DFT results

| Formula | Symmetry | Theory | Result | experiment |
|---|---|---|---|---|
| Be2VTiSi2 | P-3m1 | r²SCAN | frequency of the highest optical mode at q = 0 neglecting LO–TO splitting 718 cm⁻¹; frequency of the lowest-lying optical mode 213 cm⁻¹; RMS phonon frequency 407 cm⁻¹ | - |
| Li4RuRhSi3 | P3m1 | r²SCAN | frequency of the highest optical mode at q = 0 neglecting LO–TO splitting 482 cm⁻¹; frequency of the lowest-lying optical mode 154 cm⁻¹; RMS phonon frequency 304 cm⁻¹ | - |
| HgNb2O6 | C2/m | r²SCAN | frequency of the highest optical mode at q = 0 neglecting LO–TO splitting 869 cm⁻¹; Raman efficiency of the most intense line between 120 and 400 cm⁻¹ 488.5 10⁻⁹ per cm and steradian; combined scattering efficiency of all Raman peaks from 120 to 400 cm⁻¹ (longitudinal optical phonons omitted) 1768.9 10⁻⁹ per cm and steradian; area fraction of the most intense Raman band in the 120–400 cm⁻¹ range among all bands above 50 cm⁻¹ (excluding longitudinal modes) 13 % | - |
| SiOF2 | Pnma | r2SCAN+rVV10 | frequency of the highest optical mode at q = 0 neglecting LO–TO splitting 1240 cm⁻¹; strongest Raman mode frequency 505 cm⁻¹; Raman scattering efficiency of the strongest peak above 50 cm⁻¹ 19.4 10⁻⁹ per cm and steradian; total Raman efficiency S_tot for shifts above 50 cm⁻¹ without LO lines 50.5 10⁻⁹ per cm and steradian; contribution of the strongest Raman mode to the total peak area above 50 cm⁻¹ (without longitudinal optical modes) 38 % | - |
| PtBr2 | Pnnm | r2SCAN+rVV10 | frequency of the highest optical mode at q = 0 neglecting LO–TO splitting 240 cm⁻¹; strongest Raman mode frequency 216 cm⁻¹; Raman scattering efficiency of the strongest peak above 50 cm⁻¹ 4013.8 10⁻⁹ per cm and steradian; total Raman efficiency S_tot for shifts above 50 cm⁻¹ without LO lines 7994.6 10⁻⁹ per cm and steradian; contribution of the strongest Raman mode to the total peak area above 50 cm⁻¹ (without longitudinal optical modes) 50 % | - |
| ZnWO4 | P2/c | r²SCAN | frequency of the highest optical mode at q = 0 neglecting LO–TO splitting 901 cm⁻¹; frequency of the most intense Raman mode in the 120–400 cm⁻¹ range 344 cm⁻¹; Raman efficiency of the most intense line between 120 and 400 cm⁻¹ 246.1 10⁻⁹ per cm and steradian; combined scattering efficiency of all Raman peaks from 120 to 400 cm⁻¹ (longitudinal optical phonons omitted) 599.2 10⁻⁹ per cm and steradian; Raman area ratio A_peak/A_total (strongest peak within 120–400 cm⁻¹ over full spectrum) 11 % | highest zone-centre phonon 906.9 cm⁻¹ (Raman scattering) |
| AlNaBr4 | I41/a | r²SCAN | frequency of the highest optical mode at q = 0 neglecting LO–TO splitting 424 cm⁻¹; frequency of the most intense Raman mode in the 120–400 cm⁻¹ range 206 cm⁻¹; Raman efficiency of the most intense line between 120 and 400 cm⁻¹ 101.3 10⁻⁹ per cm and steradian; combined scattering efficiency of all Raman peaks from 120 to 400 cm⁻¹ (longitudinal optical phonons omitted) 111.0 10⁻⁹ per cm and steradian; Raman area ratio A_peak/A_total (strongest peak within 120–400 cm⁻¹ over full spectrum) 40 % | - |
| Sn5Hf3Sr | P6/mmm | r²SCAN | frequency of the highest optical mode at q = 0 neglecting LO–TO splitting 211 cm⁻¹; frequency of the lowest-lying optical mode 44 cm⁻¹; in-phase vibration frequency of Sr and its periodic replicas 63 cm⁻¹ | - |
| Cs2CO3 | P21/c | r²SCAN | frequency of the highest optical mode at q = 0 neglecting LO–TO splitting 1424 cm⁻¹; frequency of the most intense Raman mode in the 120–400 cm⁻¹ range 124 cm⁻¹; Raman efficiency of the most intense line between 120 and 400 cm⁻¹ 23.9 10⁻⁹ per cm and steradian; combined scattering efficiency of all Raman peaks from 120 to 400 cm⁻¹ (longitudinal optical phonons omitted) 60.3 10⁻⁹ per cm and steradian; Raman area ratio A_peak/A_total (strongest peak within 120–400 cm⁻¹ over full spectrum) 14 % | - |
| TlGeBr3 | R-3 | r²SCAN | frequency of the highest optical mode at q = 0 neglecting LO–TO splitting 219 cm⁻¹; frequency of the most intense Raman mode in the 120–400 cm⁻¹ range 203 cm⁻¹; Raman efficiency of the most intense line between 120 and 400 cm⁻¹ 764.2 10⁻⁹ per cm and steradian; combined scattering efficiency of all Raman peaks from 120 to 400 cm⁻¹ (longitudinal optical phonons omitted) 947.0 10⁻⁹ per cm and steradian; Raman area ratio A_peak/A_total (strongest peak within 120–400 cm⁻¹ over full spectrum) 23 % | - |
| GaLiS2 | I-42d | r²SCAN | frequency of the highest optical mode at q = 0 neglecting LO–TO splitting 380 cm⁻¹; frequency of the most intense Raman mode in the 120–400 cm⁻¹ range 284 cm⁻¹; Raman efficiency of the most intense line between 120 and 400 cm⁻¹ 419.2 10⁻⁹ per cm and steradian; combined scattering efficiency of all Raman peaks from 120 to 400 cm⁻¹ (longitudinal optical phonons omitted) 756.9 10⁻⁹ per cm and steradian; Raman area ratio A_peak/A_total (strongest peak within 120–400 cm⁻¹ over full spectrum) 55 % | - |
| CaTiO3 | R3c | r²SCAN | frequency of the highest optical mode at q = 0 neglecting LO–TO splitting 831 cm⁻¹; frequency of the most intense Raman mode in the 120–400 cm⁻¹ range 262 cm⁻¹; Raman efficiency of the most intense line between 120 and 400 cm⁻¹ 1356.1 10⁻⁹ per cm and steradian; combined scattering efficiency of all Raman peaks from 120 to 400 cm⁻¹ (longitudinal optical phonons omitted) 4335.6 10⁻⁹ per cm and steradian; Raman area ratio A_peak/A_total (strongest peak within 120–400 cm⁻¹ over full spectrum) 23 % | - |
| ScAlH6 | R-3 | r²SCAN | frequency of the highest optical mode at q = 0 neglecting LO–TO splitting 1879 cm⁻¹; strongest Raman mode frequency 732 cm⁻¹; Raman scattering efficiency of the strongest peak above 50 cm⁻¹ 2692.0 10⁻⁹ per cm and steradian; total Raman efficiency S_tot for shifts above 50 cm⁻¹ without LO lines 4864.9 10⁻⁹ per cm and steradian; contribution of the strongest Raman mode to the total peak area above 50 cm⁻¹ (without longitudinal optical modes) 55 % | - |
| CdICl | P3m1 | r2SCAN+rVV10 | frequency of the highest optical mode at q = 0 neglecting LO–TO splitting 189 cm⁻¹; frequency of the most intense Raman mode in the 120–400 cm⁻¹ range 139 cm⁻¹; Raman efficiency of the most intense line between 120 and 400 cm⁻¹ 400.8 10⁻⁹ per cm and steradian; combined scattering efficiency of all Raman peaks from 120 to 400 cm⁻¹ (longitudinal optical phonons omitted) 672.5 10⁻⁹ per cm and steradian; Raman area ratio A_peak/A_total (strongest peak within 120–400 cm⁻¹ over full spectrum) 48 % | - |
| TlLi3Si | R3m | r²SCAN | frequency of the highest optical mode at q = 0 neglecting LO–TO splitting 390 cm⁻¹; frequency of the lowest-lying optical mode 131 cm⁻¹; RMS phonon frequency 236 cm⁻¹ | - |
| cubic spinel In2CdO4 | - | r²SCAN | frequency of the highest optical mode at q = 0 neglecting LO–TO splitting 602 cm⁻¹; position of the strongest IR band 359 cm⁻¹; strongest IR peak intensity normalized to the sum of all IR intensities 83 %; integrated molar absorption coefficient of the strongest IR line 3444 km/mol per formula unit; ΣI_IR/V (all modes) 42.59 km/mol per Å³ | - |
| CuLuSi | P63/mmc | r²SCAN | frequency of the highest optical mode at q = 0 neglecting LO–TO splitting 354 cm⁻¹; frequency of the lowest-lying optical mode -30 cm⁻¹ | - |
| Ru2KP2 | I4/mmm | r2SCAN+rVV10 | frequency of the highest optical mode at q = 0 neglecting LO–TO splitting 383 cm⁻¹; frequency of the lowest-lying optical mode 106 cm⁻¹; in-phase vibration frequency of K and its periodic replicas 114 cm⁻¹ | - |
| CdTi3N2 | P63/mmc | r²SCAN | frequency of the highest optical mode at q = 0 neglecting LO–TO splitting 586 cm⁻¹; frequency of the lowest-lying optical mode 59 cm⁻¹; RMS phonon frequency 357 cm⁻¹ | - |
| XeCl2 | I4/mmm | r2SCAN+D3 | frequency of the highest optical mode at q = 0 neglecting LO–TO splitting 506 cm⁻¹; strongest Raman mode frequency 506 cm⁻¹; Raman scattering efficiency of the strongest peak above 50 cm⁻¹ 2420.0 10⁻⁹ per cm and steradian; contribution of the strongest Raman mode to the total peak area above 50 cm⁻¹ (without longitudinal optical modes) 97 %; total Raman efficiency S_tot for shifts above 50 cm⁻¹ without LO lines 2484.5 10⁻⁹ per cm and steradian | - |
| PaK2SbO6 | Fm-3m | r2SCAN+rVV10 | frequency of the highest optical mode at q = 0 neglecting LO–TO splitting 820 cm⁻¹; frequency of the most intense Raman mode in the 120–400 cm⁻¹ range 377 cm⁻¹; Raman efficiency of the most intense line between 120 and 400 cm⁻¹ 12.4 10⁻⁹ per cm and steradian; combined scattering efficiency of all Raman peaks from 120 to 400 cm⁻¹ (longitudinal optical phonons omitted) 18.4 10⁻⁹ per cm and steradian; Raman area ratio A_peak/A_total (strongest peak within 120–400 cm⁻¹ over full spectrum) 7 % | - |
| PdBaLi6 | Imm2 | r²SCAN | frequency of the highest optical mode at q = 0 neglecting LO–TO splitting 380 cm⁻¹; frequency of the lowest-lying optical mode -57 cm⁻¹ | - |
| Ti2LaO5F | Pnma | r²SCAN | frequency of the highest optical mode at q = 0 neglecting LO–TO splitting 852 cm⁻¹; Raman efficiency of the most intense line between 120 and 400 cm⁻¹ 274.5 10⁻⁹ per cm and steradian; combined scattering efficiency of all Raman peaks from 120 to 400 cm⁻¹ (longitudinal optical phonons omitted) 1624.5 10⁻⁹ per cm and steradian; Raman area ratio A_peak/A_total (strongest peak within 120–400 cm⁻¹ over full spectrum) 10 % | - |
| RhLi2P2 | Cmce | r²SCAN | frequency of the highest optical mode at q = 0 neglecting LO–TO splitting 489 cm⁻¹; frequency of the lowest-lying optical mode -30 cm⁻¹ | - |
| Ag2LuSi2 | I4/mmm | r²SCAN | frequency of the highest optical mode at q = 0 neglecting LO–TO splitting 518 cm⁻¹; frequency of the lowest-lying optical mode 81 cm⁻¹; in-phase vibration frequency of Lu and its periodic replicas 78 cm⁻¹ | - |
| ReGaRaN4 | I-4 | r²SCAN | frequency of the highest optical mode at q = 0 neglecting LO–TO splitting 1081 cm⁻¹; position of the strongest IR band 869 cm⁻¹; strongest IR peak intensity normalized to the sum of all IR intensities 57 %; integrated molar absorption coefficient of the strongest IR line 5779 km/mol per formula unit; ΣI_IR/V (all modes) 76.19 km/mol per Å³ | - |
| Ga4Au4Na | I422 | r²SCAN | frequency of the highest optical mode at q = 0 neglecting LO–TO splitting 236 cm⁻¹; frequency of the lowest-lying optical mode 35 cm⁻¹; in-phase vibration frequency of Na and its periodic replicas 75 cm⁻¹ | - |
| NaRbTeCl6 | P312 | r2SCAN+rVV10 | frequency of the highest optical mode at q = 0 neglecting LO–TO splitting 282 cm⁻¹; frequency of the most intense Raman mode in the 120–400 cm⁻¹ range 282 cm⁻¹; Raman efficiency of the most intense line between 120 and 400 cm⁻¹ 284.4 10⁻⁹ per cm and steradian; combined scattering efficiency of all Raman peaks from 120 to 400 cm⁻¹ (longitudinal optical phonons omitted) 718.2 10⁻⁹ per cm and steradian; Raman area ratio A_peak/A_total (strongest peak within 120–400 cm⁻¹ over full spectrum) 29 % | - |
| gamma-NiZrH3 | - | r²SCAN | frequency of the highest optical mode at q = 0 neglecting LO–TO splitting 1374 cm⁻¹; frequency of the lowest-lying optical mode 99 cm⁻¹; in-phase vibration frequency of H and its periodic replicas 1101 cm⁻¹ | - |
| V2ScB4C | R-3m | r²SCAN | frequency of the highest optical mode at q = 0 neglecting LO–TO splitting 857 cm⁻¹; frequency of the lowest-lying optical mode 210 cm⁻¹; RMS phonon frequency 510 cm⁻¹ | - |
| MgNa2GeO4 | I-4 | r²SCAN | frequency of the highest optical mode at q = 0 neglecting LO–TO splitting 761 cm⁻¹; strongest Raman mode frequency 761 cm⁻¹; Raman scattering efficiency of the strongest peak above 50 cm⁻¹ 53.5 10⁻⁹ per cm and steradian; total Raman efficiency S_tot for shifts above 50 cm⁻¹ without LO lines 110.8 10⁻⁹ per cm and steradian; contribution of the strongest Raman mode to the total peak area above 50 cm⁻¹ (without longitudinal optical modes) 48 % | - |
| AcBr2F | P63/mmc | r2SCAN+rVV10 | frequency of the highest optical mode at q = 0 neglecting LO–TO splitting 293 cm⁻¹; frequency of the most intense Raman mode in the 120–400 cm⁻¹ range 141 cm⁻¹; Raman efficiency of the most intense line between 120 and 400 cm⁻¹ 167.6 10⁻⁹ per cm and steradian; combined scattering efficiency of all Raman peaks from 120 to 400 cm⁻¹ (longitudinal optical phonons omitted) 178.7 10⁻⁹ per cm and steradian; Raman area ratio A_peak/A_total (strongest peak within 120–400 cm⁻¹ over full spectrum) 59 % | - |